{"formula": "InW3", "sg": "Fm-3m", "xc": "DFT (PBEsol)", "ΔH_f [eV per atom]": 0.57}
{"formula": "NiFe2", "sg": "I4/mmm", "measured": "NiFe2 (alloy, Fm-3m): Debye temperature 372.7 K (from elastic constants, from ultrasonic elastic constants at 298 K)", "xc": "PET-OMat-S (machine-learned potential)", "polycrystalline shear modulus in the Voigt-Reuss-Hill approximation [GPa]": 48.32, "Young's modulus (Voigt–Reuss–Hill average) [GPa]": 131.9, "Poisson's ratio (Hill)": 0.364, "longitudinal sound speed in the polycrystalline material [km/s]": 5.228, "shear sound speed (polycrystalline) [km/s]": 2.414, "Debye temperature from elastic constants [K]": 360.0}
{"formula": "MoS2", "case": "ultrathin sheet, +4.5% in-plane biaxial strain", "xc": "hybrid DFT (HSE06)", "VBM depth below vacuum [eV]": 6.15}
{"formula": "anatase (TiO2)", "case": "uniaxial strain ∥ [001]: +2%, transverse dimensions constant", "measured": "unstrained TiO2 (anatase, I41/amd): band gap 3.23 eV", "xc": "mBJ", "calculated energy band gap [eV]": 3.23}
{"formula": "Bi2Te3", "sg": "R-3m", "measured": "volume 33.87 Å³/atom (diffraction)", "xc": "PBE+D3", "atomic volume [Å³ per atom]": 34.4}
{"formula": "SrCaO2", "sg": "R-3m", "case": "+1.2% [0001] uniaxial strain", "xc": "MACE-MPA-0 (machine-learned potential)", "elastic strain energy [meV atom⁻¹]": 1.134, "uniaxial stress (tension positive) [GPa]": 1.925}
{"formula": "B4N3P", "sg": "Imm2", "xc": "GFN1-xTB (tight binding)", "atomic volume [Å³ per atom]": 10.3}
{"formula": "HfNbSi4", "sg": "F222", "xc": "DFT (PBE)", "atomic volume [Å³ per atom]": 15.4}
{"formula": "PdCoOS", "sg": "R3m", "case": "under biaxial strain of +1% in the (11-20) plane", "xc": "DFT (PBE)", "atomic volume [Å³ per atom]": 13.4}
{"formula": "LaSmCuO4", "sg": "I4mm", "xc": "MACE-MPA-0 (machine-learned potential)", "polycrystalline shear modulus in the Voigt-Reuss-Hill approximation [GPa]": 56.04, "Young's modulus (Voigt–Reuss–Hill average) [GPa]": 147.1, "elastic stiffness c11 [GPa]": 236.1, "elastic stiffness c12 [GPa]": 127.4, "elastic stiffness c13 [GPa]": 69.70, "elastic stiffness c33 [GPa]": 190.8}
{"formula": "TaVO5", "sg": "P2_1/m", "case": "[010]–[001] shear strain: +2.25%", "xc": "DFT (PBE)", "mean distance to the closest neighbouring atom [Å]": 1.795, "minimum first-shell coordination distance d_min of O [Å]": 1.604, "distance from oxygen to the furthest atom in its first coordination sphere [Å]": 2.016}
{"formula": "InAlSb2", "sg": "R3m", "xc": "DFT (PBE)", "atomic volume [Å³ per atom]": 33.1}
{"formula": "FeCoO2", "sg": "P3m1", "case": "uniaxial strain ∥ [0001]: +1.5%, transverse dimensions constant", "xc": "DFT (PBEsol)", "remark": "doubtful", "uniaxial stress (tension positive) [GPa]": 3.031}
{"formula": "HInO2", "sg": "Pmn2_1", "measured": "a = 3.27, b = 4.56, c = 5.26 Å (diffraction, on the paper's own axes), density 6.25 g/cm³ (X-ray density)", "xc": "DFT (PBE)", "unit-cell parameter a [Å]": 3.337, "length of lattice vector b [Å]": 4.643, "unit cell dimension c [Å]": 5.373, "crystallographic density D_x [g/cm^3]": 5.898, "mean distance to the closest neighbouring atom [Å]": 1.446}
{"formula": "TaSiC2", "sg": "P-4m2", "xc": "DFT (r2SCAN)", "ΔH_f [eV per atom]": 0.11}
{"formula": "rhombohedral Sb", "sg": "R-3m", "measured": "volume 29.96 Å³/atom (4 K, diffraction)", "xc": "PBE+D3", "atomic volume [Å³ per atom]": 31.4}
{"formula": "BaSrTi2O6", "sg": "Amm2", "case": "on the lattice of BaSrHf2O6", "measured": "Ba0.5Sr0.5TiO3 (alloy, Pm-3m): optical gap 3.2 eV (film, spin-coated at 8000 rpm on Si, annealed at 850 C, Tauc plot from reflectance)", "xc": "hybrid DFT (HSE06)", "calculated energy band gap [eV]": 3.95}
{"formula": "Sr2TiRuO6", "sg": "I4/m", "xc": "DFT (r2SCAN)", "remark": "doubtful: it includes the strain energy of another functional's geometry", "ΔH_f [eV per atom]": -2.76}
{"formula": "HfTi3AlN3", "sg": "P-6m2", "case": "+2% [11-20] uniaxial strain", "xc": "DFT (PBEsol)", "unit-cell parameter a [Å]": 3.037, "unit cell dimension c [Å]": 23.41, "crystallographic density D_x [g/cm^3]": 6.867, "mean distance to the closest neighbouring atom [Å]": 2.192, "minimum first-shell coordination distance d_min of Hf [Å]": 2.186, "distance from hafnium to the furthest atom in its first coordination sphere [Å]": 2.221}
{"formula": "Zr3Si3N8", "sg": "P-6", "case": "on the lattice of Ge3Si3N8", "xc": "optB88-vdW", "remark": "doubtful", "orientationally averaged effective hole mass (harmonic average) [m_e]": 0.795}
{"formula": "AgBaGaF6", "sg": "P312", "xc": "DFT (PBE)", "ΔH_f [eV per atom]": -2.69}
{"formula": "La2NiZnO6", "sg": "R-3", "case": "+1.5% [0001] uniaxial strain", "xc": "rSCAN", "calculated direct gap E_g,dir [eV]": 1.434}
{"formula": "8H-ZnS", "case": "under biaxial strain of -3% in the (0001) plane", "xc": "PET-OMAD-S (machine-learned potential)", "elastic strain energy [meV atom⁻¹]": 17.54, "average in-plane normal stress (+ tensile, − compressive) [GPa]": -5.016}
{"formula": "Al3As2Sb", "sg": "I-4m2", "case": "I-4m2 order", "xc": "DFT (PBEsol)", "atomic volume [Å³ per atom]": 24.9}